Simulation summary

Within r2SCAN meta-GGA, hexagonal YAgAl in P-6m2 is found to have a density of 5.737 g/cm³, a ⟨dNN⟩ of 2.828 Å, a unit cell dimension a of 4.618 Å, a length of lattice vector c of 7.013 Å and a minimum distance from Ag to any other atom of 2.674 Å.
monoclinic AuZnInSe3 in Cm (P1 order with 57% unlike pairs) was studied in DFT (PBEsol), where its density equals 6.715 g/cm³, its ⟨dNN⟩ equals 2.472 Å, its unit cell dimension a equals 7.204 Å, its length of lattice vector b equals 12.39 Å, its length of lattice vector c equals 7.290 Å and its lattice angle β of the conventional cell equals 111.0 deg.
Within r²SCAN+rVV10, trigonal Hf2TiSe3Te3 in P3m1 is found to have a density of 7.003 g/cm³, a ⟨dNN⟩ of 2.724 Å, a unit cell dimension a of 3.791 Å, a length of lattice vector c of 19.52 Å and an average Hf-site bond length (6 nearest neighbors) of 2.719 Å.
tetragonal ZnScAlTe4 in I-4 was studied in r2SCAN meta-GGA, where its density equals 4.562 g/cm³, its ⟨dNN⟩ equals 2.662 Å, its unit cell dimension a equals 6.310 Å, its length of lattice vector c equals 11.84 Å and its average Sc-site bond length (4 nearest neighbors) equals 2.806 Å.
orthorhombic W2Co3PtNi2 in Pmm2 was studied in r2SCAN meta-GGA, where its density equals 14.68 g/cm³, its ⟨dNN⟩ equals 2.504 Å, its unit cell dimension a equals 3.503 Å, its length of lattice vector b equals 5.271 Å, its length of lattice vector c equals 5.251 Å and its average W-site bond length (12 nearest neighbors) equals 2.582 Å.
NaCaSbCl6 in P312 was studied in HSE06 hybrid DFT, where its density equals 2.549 g/cm³, its ⟨dNN⟩ equals 2.698 Å, its unit cell dimension a equals 6.940 Å, its length of lattice vector c equals 6.209 Å and its average Na-site bond length (6 nearest neighbors) equals 2.922 Å.
hexagonal BiSF in P6_3mc was studied in r²SCAN+D3(BJ), where its density equals 6.758 g/cm³, its ⟨dNN⟩ equals 2.554 Å, its unit cell dimension a equals 4.039 Å, its length of lattice vector c equals 9.047 Å and its minimum distance from Bi to any other atom equals 2.458 Å.
tetragonal Nb2FeNi9 in P4/mmm was studied in r2SCAN meta-GGA, where its density equals 9.117 g/cm³, its ⟨dNN⟩ equals 2.522 Å, its unit cell dimension a equals 3.608 Å, its length of lattice vector c equals 10.77 Å and its average Nb-site bond length (12 nearest neighbors) equals 2.563 Å.
hexagonal Co2Al in P6_3/mmc was studied in r2SCAN meta-GGA, where its density equals 6.852 g/cm³, its ⟨dNN⟩ equals 2.382 Å, its unit cell dimension a equals 4.078 Å, its length of lattice vector c equals 4.875 Å and its mean first-shell distance at the Co site equals 2.581 Å.
Within r²SCAN+rVV10, monoclinic TiTaSnS6 in Cm is found to have a density of 4.764 g/cm³, a ⟨dNN⟩ of 2.453 Å, a unit cell dimension a of 18.58 Å, a length of lattice vector b of 3.484 Å, a length of lattice vector c of 5.816 Å and a lattice angle β of the conventional cell of 90.34 deg.
Sn4SbAs2 in Ama2 was studied in DFT (PBEsol), where its density equals 5.996 g/cm³, its ⟨dNN⟩ equals 2.737 Å, its unit cell dimension a equals 8.288 Å, its length of lattice vector b equals 8.320 Å and its length of lattice vector c equals 11.99 Å.
hexagonal NdRh6Ge4 in P-6m2 was studied in r2SCAN meta-GGA, where its density equals 10.18 g/cm³, its ⟨dNN⟩ equals 2.537 Å, its unit cell dimension a equals 7.164 Å, its length of lattice vector c equals 3.864 Å and its average Nd-site bond length (12 nearest neighbors) equals 3.141 Å. As measured, it has a = 7.144 Å (single crystal, single-crystal X-ray diffraction).
L12 TiPt3 in Pm-3m was studied in r2SCAN meta-GGA, where its density equals 17.39 g/cm³, its ⟨dNN⟩ equals 2.775 Å, its unit cell dimension a equals 3.925 Å and its average Ti-site bond length (12 nearest neighbors) equals 2.775 Å. Measurements on TiPt3 (Pm-3m) find a = 3.916 Å (L1_2).
NaCl-type mercuric oxide was studied in rev-vdW-DF2, where its density equals 12.28 g/cm³, its ⟨dNN⟩ equals 2.447 Å, its unit cell dimension a equals 4.893 Å and its minimum distance from Hg to any other atom equals 2.447 Å. In experiments on HgO (Pnma), the density is 11.14 g/cm³ (298 K).
MnCo2PtNi4 in P4/mmm was studied in DFT (PBEsol), where its density equals 11.15 g/cm³, its ⟨dNN⟩ equals 2.492 Å, its unit cell dimension a equals 3.526 Å, its length of lattice vector c equals 7.220 Å and its average Co-site bond length (12 nearest neighbors) equals 2.513 Å.
Within HSE06+D3, monoclinic C3H3BrN2S3 in P2_1/m is found to have a density of 1.942 g/cm³, a ⟨dNN⟩ of 1.374 Å, a unit cell dimension a of 7.125 Å, a length of lattice vector b of 7.106 Å, a length of lattice vector c of 8.329 Å and a lattice angle β of the conventional cell of 99.62 deg.
tetragonal In8P7Sb in P-4m2 was studied in r2SCAN meta-GGA, where its density equals 4.867 g/cm³, its ⟨dNN⟩ equals 2.572 Å, its unit cell dimension a equals 8.473 Å, its length of lattice vector c equals 5.975 Å and its average P-site bond length (4 nearest neighbors) equals 2.570 Å.
tetragonal GeZr3O8 in P-4m2 was studied in DFT (PBEsol), where its density equals 6.031 g/cm³, its ⟨dNN⟩ equals 2.013 Å, its unit cell dimension a equals 3.522 Å, its length of lattice vector c equals 10.53 Å and its average Ge-site bond length (4 nearest neighbors) equals 1.969 Å.
Within r2SCAN meta-GGA, cubic Ag2CuSn in Fm-3m is found to have a density of 9.452 g/cm³, a ⟨dNN⟩ of 2.832 Å, a unit cell dimension a of 6.540 Å and an average Ag-site bond length (8 nearest neighbors) of 2.832 Å.
Within r2SCAN meta-GGA, monoclinic In3B2N5 in C2/m is found to have a density of 6.071 g/cm³, a ⟨dNN⟩ of 1.844 Å, a unit cell dimension a of 12.62 Å, a length of lattice vector b of 3.011 Å, a length of lattice vector c of 8.464 Å and a lattice angle β of the conventional cell of 132.1 deg.
Within HSE06+D3, monoclinic TaNb2Se6H3 in Cc is found to have a density of 6.998 g/cm³, a ⟨dNN⟩ of 2.286 Å, a unit cell dimension a of 5.876 Å, a length of lattice vector b of 10.18 Å, a length of lattice vector c of 13.53 Å and a lattice angle β of the conventional cell of 98.33 deg.
cubic Y2PdAg in Fm-3m was studied in r2SCAN meta-GGA, where its density equals 7.208 g/cm³, its ⟨dNN⟩ equals 3.084 Å, its unit cell dimension a equals 7.123 Å and its average Y-site bond length (8 nearest neighbors) equals 3.084 Å.
Within r2SCAN meta-GGA, tetragonal Nb4Sn4BiSb3 in I4mm is found to have a density of 8.851 g/cm³, a ⟨dNN⟩ of 2.917 Å, a unit cell dimension a of 5.615 Å, a length of lattice vector c of 16.91 Å and an average Sn-site bond length (8 nearest neighbors) of 2.882 Å.
MnCoPt2Ni2 in P2 was studied in DFT (PBEsol), where its density equals 13.99 g/cm³, its ⟨dNN⟩ equals 2.541 Å, its unit cell dimension a equals 4.406 Å, its length of lattice vector b equals 2.643 Å, its length of lattice vector c equals 6.340 Å and its lattice angle β of the conventional cell equals 92.25 deg.